Mg4In5Ga [P4/mmm], (101) surface, 12.8 Å film by DFT (PBEsol) (remark: doubtful: the cells may differ in a second way, such as a distortion that only some of them made, so their differences needn't come from the stated change) => work function Φ 3.8 eV
Mo-Cr compound MoCr, slab cut parallel to the (110) plane, about 10 Å thick, with titanium in place of the outermost chromium by WC => D(E) averaged from about 0.2 eV below to about 0.2 eV above EF 0.789 states/eV per atom
Ni-Au-Cu-Sn compound NiAu2CuSn2 [Immm] by DFT (PBEsol) => Debye temperature from elastic wave velocities 217.2 K
ZnCd3S3Te [Cm], (010)-oriented surface, 6.2 Å thick by EV93 => ionization potential (IP) 5.5 eV
LaTlSSe [R3m], (11-20) surface, 8.6 Å film by hybrid DFT (HSE06) => calculated Eg 2.7 eV
eta-AuSn4 [Ccce], (010) surface, 17.6 Å film by hybrid DFT (HSE06) (remark: doubtful) => D(E) averaged from about 0.2 eV below to about 0.2 eV above EF 0.434 states/eV per atom
AlBNP [P3m1], substitutional Si on the B site, site fraction 1/9 by SCAN => calculated largest Eg near the Fermi energy 1.558 eV, calculated occupied-unoccupied gap 0.000 eV
CoPt3Ni3 [R3m] by EAM (force field) (remark: without LO-TO splitting) => top zone-centre optical mode 286 cm^-1
Ba-Pd-In-Sn compound Ba2Pd4InSn3 [P-4m2], neutral In-on-Pd antisite (site 3 of 3), 30 atoms/cell by DFT (r2SCAN) => average nearest-neighbor outward relaxation at the defect site 0.167 angstrom, displacement d_max of the most displaced host atom 0.363 angstrom
Ni-Au-Sn compound Ni2AuSn4 [C2/m] by SOGGA11 => calculated Eg 0.0 eV
FeCrCu4Si2Se8 [Amm2] by MACE-MPA-0 (machine-learned potential) => average volume per atom 22 A^3/atom
Ta8Ru [I4/mmm], (110) surface, 20.7 Å film by DFT (r2SCAN) => mean NN distance 2.784 angstrom, film thickness (nucleus to nucleus) 18.42 angstrom, shortest nearest-neighbor distance 2.695 angstrom
CoPSe [P21/c] by DFT (PBEsol) => GH 107.9 GPa, E_VRH 262.4 GPa, Poisson's ratio νH in the Hill approximation 0.216, isotropic aggregate VP 6.782 km s⁻¹, S-wave velocity of the polycrystalline material 4.083 km s⁻¹, Debye temperature from elastic wave velocities 552.0 K
Al2WO6 (aluminum tungsten oxide) [P-31m], neutral vacant Al site, 27-atom cell, μi = μi(pure element) by TM => energy of formation 11.4 eV
CdInPSe, (11-20) film, about 8 Å thick (on the ordered crystal's own axes), with Sb for the outermost P by TASK => ionization potential (IP) 5.3 eV
AlIn3P2Sb2 [Amm2], neutral P-on-Sb antisite (next to 4 In), 32 atoms/cell by rev-vdW-DF2 => calculated occupied-unoccupied gap 0.000 eV
dicesium cerium hexachloride [Fm-3m], (111)-oriented surface, 18.3 Å thick by hybrid DFT (HSE06) => conduction band minimum below the vacuum level 4.4 eV
PtPd2Au [C2/m] by TM => D(E) averaged from about 0.4 eV below to about 0.4 eV above EF 1.270 states/eV per atom
Y-Hf-Ni-Al compound YHfNi2Al4 [Amm2], (010)-oriented surface, 6.1 Å thick by DFT (PBEsol) => D(E) averaged from about 0.2 eV below to about 0.2 eV above EF 0.782 states/eV per atom
Zr-Cu-Ga compound ZrCuGa [Pnma], (100)-oriented surface, 12.9 Å thick by HISS => work function Φ 4.7 eV
MgPb3S4 (magnesium lead sulfide) [R-3m] by r²SCAN+rVV10+SOC (remark: doubtful: the gap is so narrow that the bands may be inverted) => mh* (harmonic average over directions) 0.159 m0
HgCu2GeS3Se [Cm] by HISS => conduction-band effective mass 0.15 m0
ordered Hg0.6Zn0.4Te [Cm], neutral vacant Zn site (site 1 of 2), 30 atoms/cell by DFT (r2SCAN) => average nearest-neighbor outward relaxation at the defect site -0.084 angstrom, displacement d_max of the most displaced host atom 0.295 angstrom
CaPdNi3B (calcium palladium nickel boride) [P6/mmm], substitutional Al on the B site, site fraction 1/6 by DFT (PBEsol) => D(E) averaged from about 0.4 eV below to about 0.4 eV above EF 0.577 states/eV per atom
In2SbAsSn2S2 [Pm] by DFT (r2SCAN) => average volume per atom 29 A^3/atom
Ca-Bi compound CaBi [P6_3/mmc], (10-10)-oriented surface, 4.2 Å thick by SG4 (remark: doubtful) => D(E) averaged from about 0.2 eV below to about 0.2 eV above EF 0.460 states/eV per atom
AuBiOS [Cmme], Sn substituting for Bi, 1 in 8 by DFT (PBEsol) => D(E) averaged from about 0.4 eV below to about 0.4 eV above EF 0.151 states/eV per atom
AlPS4 [C2/m], sheet, 1 layer by r²SCAN+D4 => calculated Eg 2.7 eV
GdVO4 [I41/amd] by PET-OMat-S (machine-learned potential) => average volume per atom 14 A^3/atom; vs observed: volume 13.86 Å³/atom (293 K, diffraction)
Ba2OFAt [C2/m], neutral vacant Ba site (5-fold site), 30-atom cell, μi = μi(pure element) by DFT (r2SCAN) (remark: doubtful: it includes the strain energy of another functional's geometry) => energy of formation 8.4 eV
rhombohedral perovskite lanthanum aluminium oxide, substitutional Ta on the La site, site fraction 1/8 by TM (remark: doubtful: it includes the strain energy of another functional's geometry) => energy of substitution 7.8 eV
tricopper silicide [Pm-3m], (111)-oriented surface, 4.2 Å thick by DFT (PBEsol) => D(E) averaged from about 0.2 eV below to about 0.2 eV above EF 0.450 states/eV per atom